{"formula": "rock-salt NaBr", "measured": "volume = 26.65 Å³/atom (305 K, diffraction)", "xc": "PBE+D3(BJ)", "cell volume per atom [A^3/atom]": 26}
{"formula": "MgCd2CuO4", "sg": "#160", "xc": "CHGNet 0.3.0 (machine-learned potential)", "cell volume per atom [A^3/atom]": 15}
{"formula": "MoVSeTe3", "sg": "P3m1", "xc": "r2SCAN+rVV10", "net magnetization [μB/atom]": 0.2}
{"formula": "AgLiTaNbO6", "sg": "R3", "case": "+1% uniaxial strain along [0001]", "xc": "MACE-MPA-0 (machine-learned potential)", "strain energy per atom [meV per atom]": 0.546, "applied uniaxial stress (σ > 0 for tension) [GPa]": 1.466}
{"formula": "WMoSTe3", "sg": "Pmc21", "case": "+1% biaxial strain in the (001) plane", "xc": "rev-vdW-DF2", "directional harmonic mean hole mass ⟨1/m_h*⟩⁻¹ [m0]": 1.789, "strain energy per atom [meV per atom]": 2.361, "⟨σ_∥⟩ (tension positive) [GPa]": 1.642}
{"formula": "TaWCO", "sg": "#156", "xc": "DFT-PBEsol", "density of states N(E) averaged over approximately E_F ± 0.2 eV [states/eV per atom]": 0.773, "mean Fermi velocity ⟨v_F⟩ [10⁵ m/s]": 2.115}
{"formula": "Li5TaO5", "sg": "#12", "case": "uniaxial [100] strain of +1.6%", "xc": "DFT-HSE06", "calculated band gap [eV]": 5.2}
{"formula": "Ta3TiC4", "sg": "#47", "case": "uniaxial [010] strain of -1.5%", "xc": "DFT (LDA)", "strain energy per atom [meV per atom]": 6.170, "applied uniaxial stress (σ > 0 for tension) [GPa]": -12.37}
{"formula": "TiTaGeSi3", "sg": "C2", "xc": "DFT-PBE", "density of states N(E) averaged over approximately E_F ± 0.2 eV [states/eV per atom]": 0.275}
{"formula": "InGa5Al2S8", "sg": "#156", "case": "keeping the InGa5Al2Se8 lattice", "xc": "PBE+D3(BJ)", "calculated smallest valence-to-conduction band gap at the same k-point [eV]": 0.760}
{"formula": "Ga3AlN4", "sg": "#6", "case": "Pm configuration, 42% heteroatomic pairs", "measured": "Ga3AlN4 (alloy, P63mc): band gap = 3.95 eV (film, 106 nm, 300 K, spectroscopic ellipsometry)", "xc": "DFT (LDA)", "calculated band gap [eV]": 2.4}
{"formula": "TiVSi4", "sg": "#13", "case": "uniaxial [100] strain of +2%", "xc": "CHGNet 0.3.0 (machine-learned potential)", "strain energy per atom [meV per atom]": 0.968, "applied uniaxial stress (σ > 0 for tension) [GPa]": 1.216}
{"formula": "TiWRu2", "sg": "P4/mmm", "xc": "DFT-PBEsol", "density of states N(E) averaged over approximately E_F ± 0.2 eV [states/eV per atom]": 0.717, "mean Fermi velocity ⟨v_F⟩ [10⁵ m/s]": 4.504}
{"formula": "Ag3Fe2VO6", "sg": "C2/m", "xc": "PBE+U", "enthalpy of formation [eV atom⁻¹]": -1.4}
{"formula": "ZnZrH6", "sg": "R-3m", "xc": "PET-OMAD-S (machine-learned potential)", "enthalpy of formation [eV atom⁻¹]": -0.1}
{"formula": "CoCuIn3", "sg": "#156", "case": "(11-20) biaxial strain, ε = +2%", "xc": "revPBE", "calculated band gap [eV]": 0.0}
{"formula": "SiSn", "sg": "#225", "xc": "DFT-PBEsol", "remark": "doubtful: it includes the strain energy of another functional's geometry", "enthalpy of formation [eV atom⁻¹]": 0.3}
{"formula": "otavite (CdCO3)", "case": "(10-10)-plane biaxial strain: +1.5%, cell clamped out of plane", "xc": "DFT-r2SCAN", "remark": "doubtful", "directional harmonic mean hole mass ⟨1/m_h*⟩⁻¹ [m0]": 1.715}
{"formula": "Pb3SnTi2O9", "sg": "#25", "case": "(010) biaxial strain, ε = +1.2%", "xc": "DFT-PBE", "m_e* [m0]": 0.82}
{"formula": "MnP-type PdGe", "sg": "#62", "xc": "RPBE", "density of states N(E) averaged over approximately E_F ± 0.4 eV [states/eV per atom]": 0.319}
{"formula": "alpha-GeTe", "sg": "#160", "measured": "optical gap = 0.5 eV", "xc": "PBE0", "calculated band gap [eV]": 1.1}
{"formula": "Pb2TiSnO6", "sg": "P4mm", "xc": "rVV10", "enthalpy of formation [eV atom⁻¹]": -2.0}
{"formula": "TiFe", "sg": "Pm-3m", "measured": "volume = 13.18 Å³/atom (diffraction)", "xc": "DFT-r2SCAN", "cell volume per atom [A^3/atom]": 13}
{"formula": "LaNbSe4", "sg": "#88", "case": "(001)-plane biaxial strain: -3%, cell clamped out of plane", "xc": "DFT-PBE", "calculated band gap [eV]": 0.7}
{"formula": "AlN", "sg": "F-43m", "case": "+1.6% biaxial strain in the (110) plane, other dimensions held", "measured": "AlN (F-43m): smallest direct gap = 5.93 eV (film, spectroscopic ellipsometry)", "xc": "PBE+D3", "calculated smallest valence-to-conduction band gap at the same k-point [eV]": 3.811}
{"formula": "omega-phase Ti", "case": "(10-10)-plane biaxial strain: +3%, cell clamped out of plane", "xc": "DFT-r2SCAN", "density of states N(E) averaged over approximately E_F ± 0.2 eV [states/eV per atom]": 0.851, "strain energy per atom [meV per atom]": 26.44, "⟨σ_∥⟩ (tension positive) [GPa]": 7.736}
{"formula": "SnSiO4", "sg": "#5", "case": "(100)-plane biaxial strain: +3%, cell clamped out of plane", "xc": "HSE06@PBE", "calculated smallest valence-to-conduction band gap at the same k-point [eV]": 3.972}
{"formula": "CrHI", "sg": "P63/mmc", "xc": "SevenNet-0 (machine-learned potential)", "cell volume per atom [A^3/atom]": 21}
{"formula": "CdZn3S3Se", "sg": "R3m", "xc": "SevenNet-0 (machine-learned potential)", "lowest optical phonon frequency at Γ (imaginary shown as negative) [cm-1]": 71.26}
{"formula": "LaLuO3", "sg": "#11", "xc": "DFT-PBEsol", "remark": "without LO-TO splitting", "highest Γ-point phonon frequency [cm-1]": 548}
{"formula": "MnFe3", "sg": "#65", "xc": "DFT-PBE", "remark": "doubtful", "cell volume per atom [A^3/atom]": 10}
{"formula": "NbNi9Al2", "sg": "#123", "case": "uniaxial [100] strain of -1.5%", "xc": "optB88-vdW", "cell volume per atom [A^3/atom]": 12}